Simulation summary

We ran PBE on GeWO5 in I4mm and found that its atomic volume is 16.6 Å³ per atom.
When Zr$_{2}$CN in #123 is calculated with PBEsol, the D(E) averaged from about 0.2 eV below to about 0.2 eV above E$_{F}$ is 0.250 states/eV per atom and the average electron speed at the Fermi level is 8.052 10⁵ m/s.
When NaBrF in #139 is calculated with LDA, the harmonic mean of the directional hole effective masses is 1.038 m0.
When 1T-NbTe$_{2}$ in #164 is calculated with r²SCAN+rVV10, the atomic volume is 27.1 Å³ per atom. Measurements on NbTe2 (C2/m) find a volume of 26.20 Å³/atom (diffraction).
When Ba$_{2}$SrTeO$_{6}$ in #148 is calculated with r²SCAN, the electron effective mass is 0.47 m0.
We ran r²SCAN+rVV10 on In$_{4}$Al$_{2}$N$_{5}$P in #8 ((001)-plane biaxial strain: +3.6%) and found that its D(E) averaged from about 0.4 eV below to about 0.4 eV above E$_{F}$ is 0.047 states/eV per atom.
We ran r²SCAN on a sheet of CdF$_{2}$ (ε = +3.2% along the shortest lattice translation, zero transverse strain) and found that its computed lowest direct bandgap is 4.522 eV.
We ran SevenNet-0 (machine-learned potential) on EuFe2PAs in I4mm and found that its lowest optical phonon frequency at Γ (imaginary shown as negative) is 76.25 cm^-1.
When ordered In$_{0.75}$Ga$_{0.25}$Se in #6 is calculated with PBE+D3(BJ), the bulk modulus is 28 GPa.
We ran LDA on Pb2PTaO6 in Amm2 and found that its harmonic mean of the directional hole effective masses is 0.789 m0.
When W3MoO12 in P4 (-1% uniaxial strain along [001]) is calculated with PBEsol, the total energy per atom referenced to zero strain is 0.935 meV atom⁻¹ and the stress along the uniaxial loading direction (positive for tension) is -2.067 GPa.
When RuNiGe$_{2}$ in #31 is calculated with LDA, the computed band-gap energy is 0.00 eV.
We ran PBEsol on a sheet of WTe$_{2}$ (strained +2% along both in-plane axes) and found that its work function is 4.56 eV.
When IrVO$_{3}$ in #161 is calculated with PBE+rVV10L (remark: not the ground state; doubtful: the gap is so narrow that the bands may be inverted), the electron effective mass is 2.16 m0.
When Heusler MnNi2Sb in Fm-3m is calculated with LDA, the net magnetization is 0.97 μ_B/atom. When it is measured, the saturation moment per atom is 0.825 μB.
We ran PBEsol on ordered Al$_{0.5}$Ga$_{0.5}$P in #156 and found that its lowest optical phonon frequency at Γ (imaginary shown as negative) is 85.78 cm^-1, its average electronic part of the relative permittivity is 9.447 and its direction-averaged n(0) is 3.074.
When Ti2CuAl in Pmmm is calculated with MACE-MPA-0 (machine-learned potential) (remark: without LO-TO splitting), the highest-frequency Γ mode without LO–TO splitting is 314 cm^-1.
When PbSrTi$_{2}$O$_{6}$ in #38 (at the lattice parameters of BaSrTi$_{2}$O$_{6}$) is calculated with PBE, the computed band-gap energy is 1.88 eV. In the lab, Pb0.5Sr0.5TiO3 (alloy) shows an optical gap of 3.55 eV (film).
We ran PBEsol on ordered Sn$_{0.4}$Si$_{0.6}$ in #44 and found that its D(E) averaged from about 0.2 eV below to about 0.2 eV above E$_{F}$ is 0.077 states/eV per atom.
When tetragonal Cd1 Cu1 O4 Pb2 in I4mm, no. 107 is calculated with rVV10, the D(E) averaged from about 0.4 eV below to about 0.4 eV above E$_{F}$ is 0.237 states/eV per atom.
When GaScAl$_{2}$O$_{6}$ in #146 (-2.25% biaxial (0001) strain at constant perpendicular cell length) is calculated with AM05, the harmonic mean of the directional hole effective masses is 1.587 m0.
We ran GW (G₀W₀@PBE) on ordered In$_{0.5}$Al$_{0.5}$N in #156 (+1% uniaxial strain parallel to [0001]) and found that its computed band-gap energy is 1.78 eV. Measurements on In0.5Al0.5N (alloy, wurtzite, P63mc) find an optical gap of 2.56 eV (film, sputtered on sapphire, degenerate n-type 10^20-10^21 cm-3, Burstein-Moss shifted).
When hexagonal diamond Si in #194 (-2.25% biaxial (0001) strain at constant perpendicular cell length) is calculated with PBEsol (remark: without LO-TO splitting), the highest-frequency Γ mode without LO–TO splitting is 528 cm^-1. In experiments on unstrained Si (4-layer polytype, P63/mmc), the highest zone-centre phonon is 516 cm⁻¹ (powder, Raman at room temperature).
When La$_{2}$NiTiS$_{6}$ in #225 is calculated with r²SCAN, the formation energy is -1.59 eV/atom.
We ran vdW-DF-C09 on BaPbTi2O6 in P4/mmm and found that its computed lowest direct bandgap is 1.988 eV.
We ran MACE-MPA-0 (machine-learned potential) on TiSiC$_{2}$ in #156 (remark: without LO-TO splitting) and found that its highest-frequency Γ mode without LO–TO splitting is 759 cm^-1.
We ran PBE on Pb$_{2}$LaTaO$_{6}$ in #25 (remark: doubtful) and found that its harmonic mean of the directional hole effective masses is 1.280 m0.
When zinc blende Sn$_{0.5}$Ge$_{0.5}$ (at 6 GPa) is calculated with PBEsol, the ρ is 6.109 g/cc, the average distance from each atom to its closest neighbor is 2.566 Å and the shortest distance between tin and a neighbouring atom is 2.566 Å.
We ran LDA on ordered Sn$_{0.2}$Ge$_{0.8}$Se in #8 ((001)-plane biaxial strain: -3%) and found that its atomic volume is 22.0 Å³ per atom.
When BaCrSb$_{2}$ in #139 (+0.8% uniaxial strain parallel to [001]) is calculated with PBEsol, the computed band-gap energy is 0.00 eV.
We ran PBEsol on Ba$_{2}$ZnN$_{2}$ in #139 ((100)-plane biaxial strain: -2%) (remark: doubtful: the gap is so narrow that the bands may be inverted) and found that its electron effective mass is 0.74 m0.
When ordered W$_{3}$Ga$_{0.5}$Al$_{0.5}$ in #200 is calculated with PBEsol, the formation energy is -0.02 eV/atom.